Calculated properties

crystal & space group & system & functional & result & observed \\
\hline
Pb4S2SeTe & C2/m & (100) surface, 14.1 Å film & PW91 & ionization energy 5.32 eV & - \\
W2SSe3 & P3m1 & neutral point defect V(Se) (site 3 of 3), 24-atom cell & HSE06@PBE & theoretical largest energy gap near the Fermi level 1.115 eV; theoretical occupied-unoccupied gap 1.115 eV & - \\
(010) Ba2Bi3 surface & Immm & 3.9 Å film & DFT-PBEsol & surface energy per unit area 0.55 J/m2 & - \\
boron nitride & P-6m2 & 2D sheet, 1 layer & non-SCC DFTB+LJ (tight binding) & theoretical E_gap 3.94 eV & BN (P-6m2): optical gap 6.1 eV (film, 1 layer, 10 K, deep-UV reflectance and photoluminescence) \\
Mg4AsBr3Cl2 & P31m & - & HSE06@PBE & theoretical largest energy gap near the Fermi level 3.018 eV; theoretical occupied-unoccupied gap 3.018 eV & - \\
(110) rock-salt sodium bromide surface & - & 12.6 Å film & AM05 & ionization energy 5.75 eV & - \\
eta-Hf3N2 & R-3m & (11-20) surface, 11.2 Å film & rev-vdW-DF2 & electronic DOS in a window of about ±0.2 eV centered on the Fermi energy 0.446 states/eV per atom & - \\
(010) GeSi4C surface & Imm2 & 3.6 Å film & DFT-PBEsol & theoretical lowest direct bandgap 0.174 eV & - \\